Calculated properties

crystal	symmetry	system	method	result	expt.
CaAl₂	Fd3̄m	on the lattice of CaIr2	PW91	electronic DOS in a window of about ±0.2 eV centered on the Fermi energy 0.446 states/eV per atom	-
Ti3Co3GeSi2	P-6	-2.4% uniaxial strain along [1-100]	revTPSS	electronic DOS in a window of about ±0.2 eV centered on the Fermi energy 0.659 states/eV per atom	-
HfTi2VSi4	Pmmm	-	r2SCAN	electronic DOS in a window of about ±0.2 eV centered on the Fermi energy 0.534 states/eV per atom	-
CuSnAl2S5	P3m1	at 2 GPa	r2SCAN+rVV10	electronic DOS in a window of about ±0.2 eV centered on the Fermi energy 0.309 states/eV per atom	-
TiCrC₂	R3̄m	+1.5% biaxial strain in the (11-20) plane	PBEsol	electronic DOS in a window of about ±0.2 eV centered on the Fermi energy 0.478 states/eV per atom; average vF 2.844 10⁵ m/s; E_strained − E_unstrained 7.694 meV/atom; ⟨σ∥⟩ (tension positive) 9.157 GPa	-
Pd2Ge	P63/mmc	-	rSCAN	electronic DOS in a window of about ±0.2 eV centered on the Fermi energy 0.468 states/eV per atom	-
Si₂Sb₂O	I4/mmm	on the lattice of Si2As2O	PBE+D3	electronic DOS in a window of about ±0.2 eV centered on the Fermi energy 0.265 states/eV per atom	-
rock salt InP	Fm3̄m	-	optB88-vdW	electronic DOS in a window of about ±0.2 eV centered on the Fermi energy 0.581 states/eV per atom; average vF 6.954 10⁵ m/s; polycrystalline shear modulus in the Voigt-Reuss-Hill approximation 36.16 GPa; Hill-averaged Young's modulus 92.65 GPa; C11 143.8 GPa; C12 33.90 GPa	InP (F-43m): shear modulus 34.3 GPa (isotropic average of measured elastic constants), Young's modulus 86 GPa